Simulation summary

| Compound | Space group | Case | Functional | Result | measured |
|---|---|---|---|---|---|
| Ba6PdPt | R-3 | - | r²SCAN | calculated density 4.62 g/cm3; formation energy with respect to competing phases 25 meV atom⁻¹; cohesive energy 3.19 eV atom⁻¹; D(E_F) 0.97 per eV per atom | - |
| CaMgAsI | P-3m1 | temperature: 300, carriers: holes, doping: 19 | AMSET in r²SCAN with spin-orbit coupling | hole mobility at 300 K (AMSET) 19 cm²/Vs; AMSET-predicted Seebeck coefficient α at n_h = 10¹⁹ cm⁻³ and T = 300 K 322 μV/K | - |
| TlPbCl3 | R3c | - | r²SCAN | electronic contribution to the dielectric constant from r2SCAN 4.05 | - |
| TiSb2O6 | P3 | - | HSE | computed smallest direct band-gap energy E_g,dir 2.78 eV | - |
| LuFeB4 | Cmmm | - | r²SCAN | V/N 9.1 Å³/atom | - |
| FeRuAl2 | I4/mmm | - | r²SCAN | V/N 12.8 Å³/atom | - |
| SbI2 | P4/nbm | - | r²SCAN+D4 | calculated density 5.07 g/cm3; formation energy with respect to competing phases 138 meV atom⁻¹ | - |
| ordered Mg0.5Hg0.5O | P63/mmc | temperature: 300, bands: hse06, carriers: holes, doping: 19 | strained cells' levels (r²SCAN, without spin-orbit coupling) | deformation potential E_def of the valence band 1.1 eV | - |
| Cs2TeO4 | P4122 | temperature: 300 | Boltzmann equation in r²SCAN | mean phonon thermal conductivity at 300 K calculated with the r2SCAN functional 0.59 W/m-K; minimum over directions of the lattice thermal conductivity κ_l at 300 K from r2SCAN Boltzmann transport 0.36 W/m-K; ratio of κ_L in the most conductive direction to that in the least conductive at 300 K (Boltzmann transport, r²SCAN) 2.87; mean relative phonon linewidth at 300 K (BTE, r2SCAN) 4.1 %; wave-like tunneling fraction of the lattice thermal conductivity at 300 K from the Boltzmann transport equation with r2SCAN 34 % | - |
| Nb3TcH8 | Pm-3m | - | isotropic Eliashberg theory in PBEsol | superconducting T_c within the isotropic approximation to Eliashberg theory 0.7 K | - |
| TlLuS2 | P-3m1 | - | r²SCAN+rVV10 | shear modulus μ 28 GPa; E 72 GPa | - |
| In2S3 | R-3c | - | r²SCAN+rVV10 | calculated density 4.91 g/cm3; formation energy with respect to competing phases 9 meV atom⁻¹; cohesive energy 3.67 eV atom⁻¹ | In2S3 (I41/amd): cohesive energy 3.45 eV per atom (heats of formation); In2S3 (β, I41/amd): density 4.61 g/cm³ |
| SrTeO3 | R3m | - | HSE | formation enthalpy -1.76 eV atom⁻¹ | - |
| NaAlS2 | I4/mcm | - | r²SCAN+rVV10 | calculated density 2.42 g/cm3; formation energy with respect to competing phases 31 meV atom⁻¹; cohesive energy 4.14 eV atom⁻¹ | - |
| tetragonal LaC2 | - | - | r²SCAN | V/N 17.1 Å³/atom | volume 16.95 Å³/atom (diffraction) |
| β-TeO3 | - | - | r²SCAN+rVV10, averaged at 300 K | direction-averaged hole mass 3.24 mₑ | - |
| LaAg2Si2 | I4/mmm | - | r²SCAN | r2SCAN electron-phonon resistivity at 300 K in the lowest-resistivity direction 14.56 micro-ohm cm | - |
| HfSnO4 | P2/c | - | HSE | computed band gap E_g 5.27 eV | - |
| La2PI2 | P-3m1 | - | r²SCAN+rVV10 | V/N 35.3 Å³/atom | - |
| NaSc4P4 | P4/nmm | - | a learned potential, quasi-harmonic to first order, on a structure that the potential relaxed and DFT didn't | thermal expansion coefficient along the c axis at 300 K from a machine-learned potential 16.6 ppm/°C | - |
| NiTe2 | Pa-3 | wavelength: 250, thickness: 10 | r²SCAN | R at 250 nm 42 %; quasi-static Q_LSPR (−ε_1/ε_2) at 250 nm 0.25; L* 77; color coordinate a* -2; CIELAB yellow-blue coordinate b* 1; chroma C* 2 | - |
| Ba3Co(CN)3 | R-3c | - | r²SCAN | formation enthalpy -0.65 eV atom⁻¹ | - |
| K2Sc2Se3S | R3m | - | HSE | computed band gap E_g 2.22 eV | - |
| MgCoGe | Pnma | - | r²SCAN | calculated density 5.91 g/cm3; cohesive energy 3.63 eV atom⁻¹; D(E_F) 0.578 per eV per atom | - |